Calculated properties

Calculations on ordered Sr0.75Ca0.25S (Cmmm, no. 65) with TASK yield a theoretical band gap of 3.91 eV.
Calculations on Ga2AgNaO4 (P-3m1, no. 164) with HSE06 yield a theoretical band gap of 2.84 eV.
With HSE06, we obtain for SnHgAg2Te4 (I-4, no. 82) a theoretical band gap of 0.48 eV.
Calculations on Ag3PS4 (Pmn2_1, no. 31) with r2SCAN+rVV10 yield a theoretical band gap of 1.60 eV. Experimentally, it has a band gap of 2.43 eV (powder, diffuse reflectance).
With r2SCANh, we obtain for Bi2Pb5Te8 (P-3m1, no. 164) a theoretical band gap of 1.18 eV.
Calculations on InCuTeS (Cc, no. 9) with r2SCANh yield a theoretical band gap of 1.07 eV.
With r2SCAN+rVV10, we obtain for Sb4As3S (Pm, no. 6) a theoretical band gap of 0.00 eV.
Calculations on Tm6MnGe2S14 (P3) with HSE06 (remark: 4f levels left out) yield a theoretical band gap of 2.40 eV.
Calculations on Sr12Al14O33 (I-4) with PBE0 yield a theoretical band gap of 3.65 eV.
With r2SCANh, we obtain for BaTi6O13 (P-1) a theoretical band gap of 4.04 eV.
With B3LYP, we obtain for PbBaO3 (Imma, no. 74) a theoretical band gap of 0.82 eV.
Calculations on ZnMnFe4O8 (F-43m) with r2SCAN+U yield a theoretical band gap of 1.33 eV.
With HSE06, we obtain for GaMg2AgS4 (Pmn2_1, no. 31) a theoretical band gap of 3.44 eV.
With QSGW, we obtain for Au2CaO4 (I4_1/a, no. 88) a theoretical band gap of 4.32 eV.
With r2SCAN, we obtain for Sc2BaF8 (C2/m, no. 12) a theoretical band gap of 6.20 eV.
With r2SCAN, we obtain for Mo6Fe6C (Fd-3m) a theoretical band gap of 0.00 eV.
With HSE06, we obtain for CaSnAs2O8 (C2/m, no. 12) a theoretical band gap of 4.30 eV.
With r2SCAN, we obtain for CuCaAs2 (Pnma, no. 62) a theoretical band gap of 0.00 eV.
With HSE06, we obtain for AlSc3O6 (Cmc2_1, no. 36) a theoretical band gap of 6.03 eV.
Calculations on Mn13Ge2 (C2/m, no. 12) with r2SCAN yield a theoretical band gap of 0.00 eV.
Calculations on WK2O4 (C2/m, no. 12) with HSE06 yield a theoretical band gap of 6.26 eV.
Calculations on HfSr6Se8 (Fm-3m, no. 225) with an optimally tuned hybrid with spin-orbit coupling yield a theoretical band gap of 3.67 eV.
With HSE06, we obtain for Sr3CdO4 (Cmmm) a theoretical band gap of 3.55 eV.
Calculations on CrFeMgO4 (Imma, no. 74) with HSE06 yield a theoretical band gap of 2.67 eV.
Calculations on Al4Y4O11 (P1, no. 1) with DD-r2SCANH with spin-orbit coupling yield a theoretical band gap of 3.48 eV.
Calculations on Ag2CdSiTe4 (I-4) with DD-RSH-CAM with spin-orbit coupling yield a theoretical band gap of 1.48 eV.
Calculations on USc2O6 (P4_2/mnm, no. 136) with HSE06 yield a theoretical band gap of 3.76 eV.
Calculations on PdAs2O6 (P-31m, no. 162) with r2SCAN yield a theoretical band gap of 1.91 eV.
With HSE06, we obtain for Dy2PbO2 (I4/mmm, no. 139) (remark: 4f levels left out) a theoretical band gap of 0.00 eV.
Calculations on CaHg3 (P63/mmc) with r2SCAN+rVV10 yield a theoretical band gap of 0.00 eV. When it is measured, the band gap is 0 eV (hP8 (Ni3Sn type), a metal, no gap).
Calculations on AgLaO2 (R-3m, no. 166) with r2SCANh yield a theoretical band gap of 4.05 eV.
With HSE06, we obtain for NaBiGeTe3 (P3m1) a theoretical band gap of 1.36 eV.